Computed values

Cs2Cu2TiGeS6 (C2) was studied in r2SCAN+rVV10, where its bulk modulus equals 20 GPa. A (110) slab of orthorhombic silicon diselenide (SiSe₂) (Ibam) was studied in r2SCAN, where its ionization energy equals 5.95 eV. Within r2SCAN, hexagonal NbTiB₄ (P6/mmm) is found to have a net moment of 0.00 μB/atom. tetragonal Nb₄Hf₂Ba₄O₁₃ (I4/mmm) was studied in r2SCAN, where its density equals 7.37 g/cm³, its energy above competing phases equals 34 meV/atom, its cohesive energy equals 6.74 eV/atom and its states at Fermi level equals 0.11 per eV per atom. Within r2SCAN, a (001) slab of monoclinic Sr₃₂O₃₁ (P2/m) (remark: on the first side of (001), next to Sr) is found to have a barrier to splitting gaseous CH4 in r2SCAN of 0.95 eV, a transition-state energy for splitting CH4 in r2SCAN of 0.95 eV and an energy of CH4's fragments side by side in r2SCAN of -1.22 eV. UReB4 (Cmmm) was studied in r2SCAN, with faces that PET-OMat relaxed and DFT didn't, where its formation energy of a 5 nm particle, from slabs that a learned potential alone relaxed equals -0.382 eV per atom. Li2Sn3O7 (Pnma) was studied in HSE06, where its calculated least direct gap equals 3.88 eV. Within r2SCAN+rVV10, a (100) slab of orthorhombic Ag₂SrGeS₄ (I222) is found to have an ionization energy of 5.53 eV. Within r2SCAN, tetragonal HfYGe (P4/nmm) is found to have a shear modulus of 52 GPa and a Young's modulus of 132 GPa. cubic TaHfC₂ (Fd3̄m) was studied in r2SCAN, where its shear modulus equals 221 GPa and its Young's modulus equals 530 GPa. Experimentally, TaHfC2 (alloy, Fm-3m) has a Young's modulus of 559.3 GPa. Within r2SCAN, a (0001) slab of trigonal Cu₃IrNi₄Co₄ (P3̄m1) (remark: on (0001), C next to Ir, H to Cu and Ir) is found to have an energy of CH4's fragments side by side in r2SCAN of 0.01 eV. A F-for-N substitution in orthorhombic Al₃InN₄ (Pmn2₁) was studied in the study of a defect in HSE06 (with r2SCAN's lattice and size correction), where its defect's donor level by HSE06, below the conduction-band bottom equals 1.28 eV and its defect's deepest level by HSE06, from the nearer band edge equals 1.28 eV.